CaAgAs (P6_3/mmc, no. 194) | MACE-MPA-0 (machine-learned potential) | single-crystal elastic constant C44 25.19 GPa | polycrystalline Poisson's ratio ν (Hill average) 0.283 | polycrystalline longitudinal elastic wave velocity v_l 3.974 km s⁻¹ | polycrystalline shear wave velocity 2.187 km s⁻¹ | Debye temperature from elastic constants 256.3 K [experiment: CaAgAs (P-62m): Debye temperature 278 K (single crystal, calorimetric, low-temperature Cp/T fit with T^3 and T^5 terms)]
BP (Fmm2, no. 42) | GFN1-xTB (tight binding) | atomic volume 16.0 Å³/atom [experiment: BP (F-43m): volume 11.77 Å³/atom (diffraction)]
Sr2TaSnO6 (P4/mmm) | MACE-MPA-0 (machine-learned potential) | atomic volume 14.1 Å³/atom
PbCdSSe (P3m1, no. 156) | LDA | electron effective mass 0.36 mₑ
HgZnSSe (P3m1, no. 156), biaxially strained by +0.8% in the (0001) plane | GGA-PBEsol | atomic volume 24.1 Å³/atom
NaLiAsPN4 (I-4, no. 82), -1.5% [001] uniaxial strain | GGA-PBEsol | a 4.970 Å | unit cell dimension c 7.036 Å | density 3.666 g/cm³ | average nearest-neighbor distance 1.821 Å | minimum first-shell coordination distance d_min of N 1.648 Å | maximum first-shell bond length around nitrogen 1.810 Å
HfPt6Si6 (P6/mmm, no. 191), at 10 gigapascals | TPSS | atomic volume 14.8 Å³/atom
NaCl-type GaN | WC (remark: doubtful: it includes the strain energy of another functional's geometry) | energy difference ΔE with respect to the wurtzite phase 440.5 meV per atom
ReSSe (P-3m1), +2% biaxial strain in the (0001) plane | PBE+D3(BJ) | a 3.219 Å | unit cell dimension c 12.23 Å | density 8.989 g/cm³ | average nearest-neighbor distance 2.434 Å | minimum first-shell coordination distance d_min of Se 2.576 Å | maximum first-shell bond length around selenium 2.576 Å
Na8SeS3 (Pm-3m, no. 221) | GGA-PBE | theoretical minimum direct band gap 2.303 eV
CuAlC2O6 (R-3), -0.75% biaxial strain in the (0001) plane | GGA-PBEsol (remark: without LO-TO splitting) | maximum zone-center phonon frequency (no LO-TO splitting) 1421 1/cm
CdHgTe2 (P-4m2, no. 115) | PBE0 | theoretical minimum direct band gap 1.103 eV